Task: estimate the r2SCAN result for the (Cu$_\text{i}$ + C$_\text{O}$) complex in low quartz (silica) (remark: C_O–Cu_i(+3) may not be converged; the host may rearrange around C_O–Cu_i(+3)).
Answer: (2+/3+) defect level above the top of the valence band -0.72 eV

Q: What does HSE06 give for the (100) surface of CsAgF3 (I4/mcm) (ending in F over CsAgF, from the bulk band edges)?
A: The IP is 7.72 eV.

Q: What does r2SCAN give for the point defect Va<sub>B</sub><sup>×</sup> in triclinic B<sub>2</sub>CuO<sub>16</sub>S<sub>4</sub> (P-1, no. 2) (B-rich)?
A: The defect formation energy (no ionic relaxation) is 10.57 eV.

Task: estimate the r2SCAN result for a (11$\bar{1}$)-oriented surface of Mg$_3$ZnO$_4$ (Cm) (MgZnO$_2$-terminated, with Mg$_2$O$_2$ beneath, from the bulk band edges).
Answer: electron affinity (EA) 2.95 eV

Q: What does r2SCAN give for a (111)-oriented surface of CsCl-type RhGa (Rh-terminated, with Ga beneath)?
A: The WF is 4.59 eV.

Task: estimate the r2SCAN result for the (Ga$_\text{Zr}$ + F$_\text{O}$) complex in baddeleyite (zirconium dioxide).
Answer: (0/+) defect level above the top of the valence band -0.10 eV and (2−/0) defect level above the top of the valence band 4.25 eV

Q: What does r2SCAN with HSE06 band edges give for the point defect I$_\text{Se}$ in Ba$_2$B$_4$Se$_{13}$ (P2$_1$/c) (crystallographic site 4e at (0.46, 0.23, 0.94), synthesis conditions most favoring the defect)?
A: The defect formation enthalpy with the Fermi energy at midgap is 1.61 eV.

Task: estimate the r2SCAN+rVV10 result for arsenic tritelluride (As$_2$Te$_3$) (R$\bar{3}$m).
Answer: E$_{vac}$ − E$_{CBM}$ (monolayer) 4.29 eV, vertical distance between the top and bottom atoms of a layer 6.90 Å, relaxation strain of the exfoliated layer -0.6 %, repeat distance per layer in the bulk 9.99 Å and closest interlayer contact distance 3.90 Å

Task: estimate the r2SCAN+rVV10 with HSE06 band edges result for the point defect Ni$_\text{Cu}$ in Cu$_2$BeSiTe$_4$ (I$\bar{4}$2m).
Answer: number of singly occupied orbitals in the +1 charge state 2, number of singly occupied orbitals in the 0 charge state 1 and number of singly occupied orbitals in the -1 charge state 0.00

Q: What does r2SCAN with HSE06 band edges give for interstitial H in SrMgSbF (P4/nmm)?
A: The (−/+) defect level above the top of the valence band is 0.61 eV and the (−/+) defect level below the bottom of the conduction band is 1.07 eV.

Task: estimate the r2SCAN result for a (001)-oriented surface of vanadium diphosphide (VP$_2$) (C2/m) (P-terminated, with V beneath).
Answer: outward shift δz of outer P atoms with respect to mid-slab -0.52 Å

Task: estimate the r2SCAN with HSE06 band edges result for the point defect Si$_\text{B}$ in Ra$_2$B$_5$O$_9$I (Pnn2) (4c position, (x, y, z) = (0.18, 0.3, 0.5), growth chemical potentials minimizing the defect's E$_{form}$) (remark: further charges may be stable).
Answer: defect formation enthalpy with the Fermi energy at midgap 0.09 eV

Q: What does r2SCAN with HSE06 band edges give for the point defect F$_\text{O}$ in KZr(HPO$_4$)(PO$_4$) (P2/c) (4g site at (0.25, 0.29, 0.21), under growth conditions most favorable to the defect)?
A: The defect formation enthalpy with the Fermi energy at midgap is 0.51 eV.

Q: What does r2SCAN with HSE06 band edges give for F on O's site in antiperovskite Ca3SnO (Pm-3m) (in the growth that favours it most)?
A: The formation energy in the +1 charge state with the Fermi level at the valence band maximum is 0.08 eV and the formation energy in the 0 charge state with the Fermi level at the valence band maximum is 0.45 eV.

Q: What does r2SCAN give for the (10-11) surface of RhPb (P6/mmm) (ending in Pb over RhPb and, on the other side, ending in 2 Rh over Pb)?
A: The average surface energy is 1.11 J m-2 and the mean surface stress (f$_{xx}$ + f$_{yy}$)/2 (tension positive) is 0.9 N/m.

Task: estimate the r2SCAN with HSE06 band edges result for the point defect Al$_\text{Si}$ in Ge$_3$SiO$_8$ (P3$_2$21) (remark: further charges may be stable).
Answer: number of singly occupied orbitals in the 0 charge state 1 and number of singly occupied orbitals in the -1 charge state 0.00

Q: What does r2SCAN with HSE06 band edges give for CaY2ZrO6 (R3)?
A: The p-type doping limit above the VBM is 2.23 eV and the n-type pinning energy below the conduction band minimum is 1.32 eV.

Q: What does r2SCAN give for Hf$_3$P$_2$ (Pnma)?
A: The formation enthalpy is -1.26 eV per atom.

Task: estimate the HSE06 result for the point defect v$_\text{Ga}$ in alpha-gallium(III) oxide (R$\bar{3}$c).
Answer: ZPL energy for electron capture by the -2 charge state 2.65 eV, relaxation energy for electron capture in charge state -2 1.35 eV, mean phonon energy E$_{ph}$ for capture of an electron by the -2 charge state 58 meV, lower bound on the Huang–Rhys factor S for electron capture in charge state -2 23.1, classical barrier for electron capture by multiphonon emission at a center of charge -2 0.32 eV and luminescence peak if a centre of charge -2 captures an electron radiatively 1.30 eV

As measured, LaF3 (P-3c1) has an ionisation energy of 11.7 eV (film, ultraviolet photoemission threshold).
Task: estimate the r2SCAN result for the (10-11) surface of LaF3 (P63/mmc) (ending in F over 2 F, from the bulk band edges).
Answer: IP 8.65 eV

Task: estimate the r2SCAN+U result for a (011)-oriented surface of CoMnV$_4$O$_{12}$ (P1) (terminated by 4 O, with 2 V and 2 O beneath).
Answer: average surface energy 0.56 J m-2, position of filled surface states above the valence band edge 0.48 eV and mean surface stress (f$_{xx}$ + f$_{yy}$)/2 (tension positive) 0.1 N/m

Task: estimate the r2SCAN+rVV10 with HSE06 band edges result for the point defect C$_\text{O}$ in CuAsO$_4$ (C2/m) (4i, frac. coords. 0.44 0 0.14, atomic μ fixed by the host's decomposition phases) (remark: further charges may be stable).
Answer: formation energy in the +2 charge state with the Fermi level at the valence band maximum 3.56 eV, formation energy in the +1 charge state with the Fermi level at the valence band maximum 4.71 eV and formation energy in the 0 charge state with the Fermi level at the valence band maximum 6.51 eV

Q: What does r2SCAN give for a neutral O vacancy in AgMgVO4 (Pnma) (site 8d at 0.11 0.55 0.68, O-rich)?
A: The defect formation energy (no ionic relaxation) is 5.03 eV and the variation of the total magnetic moment is 0.0 μ_B.

Q: What does r2SCAN+rVV10 give for Nb2Te (P4/nmm)?
A: The volume per atom is 21.6 A^3/atom.

Q: What does r2SCAN give for a (101)-oriented surface of CaSc$_4$Pd$_5$ (P4/mmm) (Sc-terminated, with Pd beneath)?
A: The surface energy per unit area is 1.58 J m-2.

Q: What does r2SCAN give for a (20$\bar{1}$)-oriented surface of Y$_3$CuAl$_3$ (C2/m) (Y-terminated, with Y and Y beneath)?
A: The outward shift δz of outer Y atoms with respect to mid-slab is -0.27 Å.

Q: What does r2SCAN+rVV10 with HSE06 band edges give for the point defect Te$_\text{i}$ in B8 magnesium telluride?
A: The (0/2+) defect level above the top of the valence band is 0.14 eV and the (0/2+) defect level below the bottom of the conduction band is 1.37 eV.

Q: What does HSE06 give for a (10$\bar{1}$1)-oriented surface of cadmium metagermanate ilmenite (R$\bar{3}$) (O-terminated, with Ge beneath, from the bulk band edges)?
A: The electron affinity (EA) is 5.55 eV.

Q: What does r2SCAN+rVV10 with HSE06 band edges give for a substitutional Tm impurity at the Ac site in Cs2Ac2ZrSe6 (C2/m) (remark: 4f levels left out)?
A: The (0/+) defect level above the top of the valence band is 0.51 eV and the (0/+) defect level below the bottom of the conduction band is 2.17 eV.

Q: What does r2SCAN give for a random alloy of Nb5SeTe3 (I4/m)?
A: The energy of mixing is 9.8 meV/atom, the interaction parameter Ω is 0.118 eV per shared site, the density ρ is 7.97 g/cm^3 and the volume expansion relative to Vegard's rule is 0.5 %.

Task: estimate the r2SCAN result for the (F$_\text{i}$ + P$_\text{Si}$) complex in zinc-blende SiGe (ordered alloy structure) (remark: P_Si(+1) can rearrange into a lower defect; F_i can rearrange into a lower defect).
Answer: pair binding energy for (P$_\text{Si}$-F$_\text{i}$)$^{×}$ from P$_\text{Si}^{•}$ + F$_\text{i}$′ (energy released on pairing) 0.33 eV

Q: What does RPA+ on r2SCAN's orbitals give for O migration by the interstitial mechanism in SiC (4H, charge -2) (remark: r2SCAN's gap at that k-point is only 0.30 eV in one structure, and the RPA is unsure at small gaps; r2SCAN's own value at that k-point differs by 0.73 eV from that with the cell's usual sampling, so the defect's levels disperse or its state differs; this method missed its lab check)?
A: The migration energy barrier E$_m$ within the (0 0 1) plane is 3.15 eV.